1. AlRu2Y6 (Immm, no. 71): DFT (r2SCAN) V/N 26 Å3/atom
2. AgSc2Y (P4mm, no. 99): DFT (r2SCAN) V/N 25 Å3/atom
3. Rh4MoZr5 (P4/mmm, no. 123): DFT (r2SCAN) V/N 18 Å3/atom
4. Tc2La2Br (P6_3/mmc, no. 194): r²SCAN+rVV10 V/N 26 Å3/atom
5. PuAcRb2O6 (Fm-3m, no. 225): DFT (r2SCAN) V/N 18 Å3/atom
6. Al5Ga4Zn (Pmmm, no. 47): DFT (r2SCAN) V/N 16 Å3/atom
7. SrPdO3 (Pnma): DFT (r2SCAN) V/N 12 Å3/atom
8. Zn6ZrY (P-6m2, no. 187): DFT (r2SCAN) V/N 17 Å3/atom
9. Fe3Co2Al3 (R3m): DFT (r2SCAN) V/N 12 Å3/atom
10. TiTl2Ge3O9 (P6_3/m, no. 176): DFT (r2SCAN) V/N 15 Å3/atom [experiment: volume 14.48 Å³/atom (diffraction)]
11. Ba3Ce2C5O15F2 (C2/m, no. 12): r²SCAN+U V/N 13 Å3/atom [experiment: volume 13.35 Å³/atom (diffraction)]
12. orthorhombic GaScSr2O5: DFT (r2SCAN) V/N 14 Å3/atom
13. Ni9ZnO10 (P-1, no. 2): r²SCAN+U V/N 9 Å3/atom
14. Ga3Ni2Zr (P6/mmm, no. 191): DFT (r2SCAN) V/N 14 Å3/atom
15. AuNbZr2 (P4/mmm, no. 123): DFT (r2SCAN) V/N 20 Å3/atom
16. TlF5 (Cm, no. 8): r²SCAN+rVV10 V/N 14 Å3/atom
17. PdCu2Te6 (P-31m, no. 162): r²SCAN+rVV10 V/N 24 Å3/atom
18. Li2Ce2O2TeSe (P4mm): DFT (r2SCAN) V/N 20 Å3/atom
19. defect chalcopyrite Al2ZnTe4: r²SCAN+rVV10 V/N 30 Å3/atom
20. Na3ThI7 (Cm): r²SCAN+rVV10 V/N 42 Å3/atom
21. K3BaPu2O9 (Cm): DFT (r2SCAN) V/N 17 Å3/atom
22. Sn3AsSe2 (C2/c): r²SCAN+rVV10 V/N 26 Å3/atom
23. CaMnB2O6 (R-3, no. 148): r²SCAN+U V/N 10 Å3/atom
24. Mn2CoLi3O6 (C2, no. 5): r²SCAN+U V/N 9 Å3/atom